cubic HgTm (Pm-3m) by DFT (PBEsol) => cell volume per atom 25 Å³/atom; vs expt.: volume = 23.96 Å³/atom (diffraction)